DFT results

Compound; Symmetry; System; Theory; Remark; Result; observed
orthorhombic Co4 Ir2 Mo1 Ta1; Cmmm; -; PET-OMat-S (machine-learned potential); -; "arithmetic mean of the Voigt and Reuss shear moduli 142.4 GPa; Young's modulus (Voigt–Reuss–Hill average) 360.1 GPa; Poisson's ratio (Voigt–Reuss–Hill average) 0.265; longitudinal sound speed in the polycrystalline material 5.554 km/s; isotropic aggregate VS 3.142 km/s; Debye temperature derived from elastic moduli 443.4 K"; -
Sb2CrO2S3; I4/mmm; spins alternating (001) planes; PBEsol; -; average volume per atom 15.6 Å3/atom; -
hexagonal Cd12 Gd3 Mg1; P-6m2; -; PBEsol; -; magnetic moment 1.37 μB/atom; -
trigonal Al1 Co8 Nb2 Ni1; P3m1; -; PBEsol+DMFT; -; "largest long-lived d-shell local moment in the paramagnetic state 0.562 μB; maximum short-time (τ = 0) d-shell moment 1.744 μB; quasiparticle mass renormalization 1.595"; -
orthorhombic C1 S2; Pna2_1; 1.5 GPa; r²SCAN+D3(BJ); -; enthalpy relative to the Pnma phase 5.73 meV atom⁻¹; -
tetragonal Cu2 O4 Sr1; I4_1/a; applied [110]–[001] shear of +3.6%; HSE06; -; calculated smallest direct gap 2.235 eV; -
CrB-type VB; -; -; r²SCAN; -; average volume per atom 9.0 Å3/atom; volume 9.16 Å³/atom (295 K, diffraction)
C28H12F4N4O2S2; P-1; at 1 GPa; r²SCAN+D4; doubtful; me* 1.59 m_0; -